Calculated properties

We ran r2SCANh on NaBO2 (R-3c, No. 167) and found that its volume per atom is 11 Å³/atom. Measurements on it find a volume of 11.08 Å³/atom (diffraction).
When jeppeite (K2Ti6O13) (C2/m) is calculated with DFT-LDA, the volume per atom is 12 Å³/atom. Measurements on it find a volume of 12.73 Å³/atom (diffraction).
We ran optB88-vdW on L21 Ru2HfSn and found that its volume per atom is 17 Å³/atom.
We ran vdW-DF-cx on Ag2In2GeSe6 (Cc, No. 9) and found that its volume per atom is 26 Å³/atom. In experiments on it, the volume is 25.76 Å³/atom (diffraction).
We ran GGA-PBE on PbVO3Cl (Pnma, No. 62) and found that its volume per atom is 17 Å³/atom.
We ran r²SCAN on Heusler Co2TiAl (Fm-3m) and found that its volume per atom is 12 Å³/atom.
When IrSb3 (Im-3, No. 204) is calculated with r²SCAN, the volume per atom is 25 Å³/atom. Measurements on it find a volume of 24.76 Å³/atom (diffraction).
We ran r²SCAN on Cr2(SO4)3 (R-3, No. 148) and found that its volume per atom is 12 Å³/atom. Measurements on it find a volume of 12.30 Å³/atom (diffraction).
We ran B3LYP on lacunar spinel GaNb4S8 and found that its volume per atom is 20 Å³/atom. Experimentally, it has a volume of 19.15 Å³/atom (50 K, diffraction).
When K2FeGe3Se8 (P2_1, No. 4) is calculated with DFT-LDA, the volume per atom is 26 Å³/atom. In experiments on K2FeGe3Se8 (P21), the volume is 28.22 Å³/atom (153 K, diffraction).
When K2CuGa3Se6 (C2/c) is calculated with rVV10, the volume per atom is 27 Å³/atom. In the lab, K2CuGa3Se6 (C2/c) shows a volume of 26.18 Å³/atom (293 K, diffraction).
When scheelite-type NaIO4 (I4_1/a, No. 88) is calculated with r²SCAN, the volume per atom is 14 Å³/atom. Experimentally, it has a volume of 14.18 Å³/atom (diffraction).
We ran revPBE+D3 on tetragonal PdS and found that its volume per atom is 17 Å³/atom. When it is measured, the volume is 17.07 Å³/atom (diffraction).
When MgZn2-type HfAl2 is calculated with GGA-PBE, the volume per atom is 17 Å³/atom.
When LaNi (Cmcm, No. 63) is calculated with r2SCAN+rVV10, the volume per atom is 22 Å³/atom.
When spinel Co3O4 is calculated with DFT-LDA, the volume per atom is 9 Å³/atom. Measurements on Co3O4 (Fd-3m) find a volume of 9.37 Å³/atom (diffraction).
We ran r2SCAN0 on NbS2Cl2 (C2/m, No. 12) and found that its volume per atom is 23 Å³/atom. When it is measured, the volume is 21.75 Å³/atom (diffraction).
We ran revPBE+D3 on LiSn2As2 (R-3m, No. 166) and found that its volume per atom is 22 Å³/atom.
When BiTeI (P3m1, No. 156) is calculated with r2SCAN+rVV10, the volume per atom is 38 Å³/atom.
We ran r²SCAN on beta-brass (CuZn) (Pm-3m, No. 221) and found that its volume per atom is 12 Å³/atom. When CuZn (Pm-3m) is measured, the volume is 12.77 Å³/atom (diffraction).
We ran r²SCAN on ordered scheelite-type Bi3FeMo2O12 and found that its volume per atom is 14 Å³/atom.
When CePt (Cmcm, No. 63) is calculated with r2SCAN+D4, the volume per atom is 24 Å³/atom. Experimentally, it has a volume of 23.78 Å³/atom (diffraction).
When chalcostibite CuSbS2 is calculated with r2SCAN-L, the volume per atom is 21 Å³/atom. When it is measured, the volume is 20.70 Å³/atom (diffraction).
We ran GGA-PBEsol on cervantite (SbO2) and found that its volume per atom is 13 Å³/atom. Experimentally, it has a volume of 12.83 Å³/atom (diffraction).